{"formula": "tetragonal Cu3 In3 Se8 Si1", "sg": "P4̄, no. 81", "xc": "DFT-PBEsol", "remark": "without LO-TO splitting", "highest phonon wavenumber at q = 0 (without LO–TO splitting) [cm-1]": 409}
{"formula": "tetragonal Hf1 Pd1 Rh2", "sg": "P4/mmm, no. 123", "xc": "PET-OMAD-S (machine-learned potential)", "remark": "without LO-TO splitting", "highest phonon wavenumber at q = 0 (without LO–TO splitting) [cm-1]": 215}
{"formula": "hexagonal Cu2 Si1 Y1", "sg": "P6₃/mmc, no. 194", "xc": "DFT-HSE06", "remark": "without LO-TO splitting", "highest phonon wavenumber at q = 0 (without LO–TO splitting) [cm-1]": 318}
{"formula": "Cd2SSe", "sg": "I41/amd", "case": "+1.5% biaxial strain in the (001) plane", "xc": "DFT-PBEsol", "remark": "without LO-TO splitting", "highest phonon wavenumber at q = 0 (without LO–TO splitting) [cm-1]": 250}
{"formula": "monoclinic Cu1 F4 Mg1", "sg": "P2₁/c, no. 14", "case": "on the lattice of MgAgF4", "xc": "DFT-r2SCAN", "remark": "without LO-TO splitting", "highest phonon wavenumber at q = 0 (without LO–TO splitting) [cm-1]": 523}
{"formula": "trigonal Ag1 Se2 Y1", "sg": "P3m1, no. 156", "xc": "PET-OMAD-S (machine-learned potential)", "remark": "without LO-TO splitting", "highest phonon wavenumber at q = 0 (without LO–TO splitting) [cm-1]": 207}
{"formula": "rhombohedral F1 H4 Li5", "sg": "R3̄m, no. 166", "xc": "DFT-r2SCAN", "remark": "without LO-TO splitting", "highest phonon wavenumber at q = 0 (without LO–TO splitting) [cm-1]": 1150}
{"formula": "tetragonal Ag2 Cu1 Pd1", "sg": "I4/mmm, no. 139", "xc": "DFT-PBEsol", "remark": "without LO-TO splitting", "highest phonon wavenumber at q = 0 (without LO–TO splitting) [cm-1]": 211}
{"formula": "rhombohedral Hf2 In2 N1", "sg": "R3̄m, no. 166", "case": "at 8 GPa", "xc": "DFT-r2SCAN", "remark": "without LO-TO splitting", "highest phonon wavenumber at q = 0 (without LO–TO splitting) [cm-1]": 564}
{"formula": "double perovskite Ba₂ScTaO₆", "sg": "Fm3̄m, no. 225", "xc": "DFT-r2SCAN", "remark": "without LO-TO splitting", "highest phonon wavenumber at q = 0 (without LO–TO splitting) [cm-1]": 816}
{"formula": "trigonal Cd1 O6 Se1 Ti1", "sg": "P312, no. 149", "xc": "MACE-MPA-0 (machine-learned potential)", "remark": "without LO-TO splitting", "highest phonon wavenumber at q = 0 (without LO–TO splitting) [cm-1]": 655}
{"formula": "tetragonal Ag1 Ga2 Sc3", "sg": "P4/mmm, no. 123", "xc": "DFT-HSE06", "remark": "without LO-TO splitting", "highest phonon wavenumber at q = 0 (without LO–TO splitting) [cm-1]": 224}
{"formula": "cubic Ca1 Mg3", "sg": "Pm3̄m, no. 221", "xc": "DFT-PBEsol", "remark": "without LO-TO splitting", "highest phonon wavenumber at q = 0 (without LO–TO splitting) [cm-1]": 224}
{"formula": "Zr3NiO", "sg": "Cmcm", "xc": "DFT-r2SCAN", "remark": "without LO-TO splitting", "highest phonon wavenumber at q = 0 (without LO–TO splitting) [cm-1]": 418}
{"formula": "Sc2SiGeSe6", "sg": "R3", "case": "-3% biaxial strain in the (0001) plane", "xc": "MACE-MPA-0+D3(BJ) (machine-learned potential)", "remark": "without LO-TO splitting", "highest phonon wavenumber at q = 0 (without LO–TO splitting) [cm-1]": 446}
{"formula": "monoclinic Au2 Se3 Si1", "sg": "Cc, no. 9", "xc": "DFT-HSE06", "remark": "without LO-TO splitting", "highest phonon wavenumber at q = 0 (without LO–TO splitting) [cm-1]": 461}
{"formula": "trigonal In1 N6 Sc4 Y1", "sg": "P3m1, no. 156", "xc": "DFT-PBEsol", "remark": "without LO-TO splitting", "highest phonon wavenumber at q = 0 (without LO–TO splitting) [cm-1]": 620}
{"formula": "MgZnGa", "sg": "P63/mmc", "xc": "DFT-r2SCAN", "remark": "without LO-TO splitting", "highest phonon wavenumber at q = 0 (without LO–TO splitting) [cm-1]": 259}
{"formula": "tetragonal Al1 Mg1 Y1 Zn2", "sg": "I4̄m2, no. 119", "xc": "DFT-r2SCAN", "remark": "without LO-TO splitting", "highest phonon wavenumber at q = 0 (without LO–TO splitting) [cm-1]": 302}
{"formula": "Pt6MgAl", "sg": "Fm-3m", "xc": "DFT-HSE06", "remark": "without LO-TO splitting", "highest phonon wavenumber at q = 0 (without LO–TO splitting) [cm-1]": 287}
{"formula": "1T-SnS₂", "case": "-2% uniaxial strain along [1-100]", "xc": "r2SCAN+D3(BJ)", "remark": "without LO-TO splitting", "highest phonon wavenumber at q = 0 (without LO–TO splitting) [cm-1]": 352, "experimental value": "unstrained SnS2 (P-3m1): highest zone-centre phonon 339 cm⁻¹ (single crystal, room-temperature far-infrared reflectivity)"}
{"formula": "K2VI3F", "sg": "Immm", "xc": "DFT-r2SCAN", "remark": "without LO-TO splitting", "highest phonon wavenumber at q = 0 (without LO–TO splitting) [cm-1]": 333}
{"formula": "orthorhombic N1 O2 Ti1 Y1", "sg": "I2₁2₁2₁, no. 24", "xc": "r2SCAN+D3(BJ)", "remark": "without LO-TO splitting", "highest phonon wavenumber at q = 0 (without LO–TO splitting) [cm-1]": 892}
{"formula": "cubic B1 Nb2 Ru6", "sg": "Fm3̄m, no. 225", "xc": "DFT-HSE06", "remark": "without LO-TO splitting", "highest phonon wavenumber at q = 0 (without LO–TO splitting) [cm-1]": 671}
{"formula": "tetragonal As2 O2 Te1", "sg": "I4/mmm, no. 139", "xc": "HISS", "remark": "without LO-TO splitting", "highest phonon wavenumber at q = 0 (without LO–TO splitting) [cm-1]": 410}
{"formula": "orthorhombic Cd1 P1 Sb1 Sr2", "sg": "Cmc2₁, no. 36", "xc": "DFT-r2SCAN", "remark": "without LO-TO splitting", "highest phonon wavenumber at q = 0 (without LO–TO splitting) [cm-1]": 234}
{"formula": "monoclinic Be1 Cd1 Se2", "sg": "Cm, no. 8", "case": "at 1.5 GPa", "xc": "DFT-r2SCAN", "remark": "without LO-TO splitting", "highest phonon wavenumber at q = 0 (without LO–TO splitting) [cm-1]": 510}
{"formula": "monoclinic Ge4 Mg1 O9", "sg": "C2, no. 5", "xc": "HISS", "remark": "without LO-TO splitting", "highest phonon wavenumber at q = 0 (without LO–TO splitting) [cm-1]": 966}
{"formula": "beta-MoB", "case": "+2.4% biaxial strain in the (100) plane", "xc": "DFT-PBEsol", "remark": "without LO-TO splitting", "highest phonon wavenumber at q = 0 (without LO–TO splitting) [cm-1]": 647}
{"formula": "orthorhombic ordered Cd₀.₂₅Hg₀.₇₅S₀.₂₅Te₀.₇₅", "sg": "Amm2, no. 38", "case": "+1.6% biaxial strain in the (001) plane", "xc": "Stillinger-Weber (force field)", "remark": "without LO-TO splitting", "highest phonon wavenumber at q = 0 (without LO–TO splitting) [cm-1]": 331}
{"formula": "BeO", "sg": "P42/mnm", "case": "+2% uniaxial strain along [110], other dimensions held", "xc": "DFT (LDA)", "remark": "without LO-TO splitting", "highest phonon wavenumber at q = 0 (without LO–TO splitting) [cm-1]": 978, "experimental value": "unstrained BeO (bromellite, P63mc): highest zone-centre phonon 1097 cm⁻¹ (Raman)"}
{"formula": "cubic ordered Cd₀.₇₅Zn₀.₂₅O", "sg": "P4̄3m, no. 215", "case": "+0.5% biaxial strain in the (110) plane", "xc": "WC", "remark": "without LO-TO splitting", "highest phonon wavenumber at q = 0 (without LO–TO splitting) [cm-1]": 509}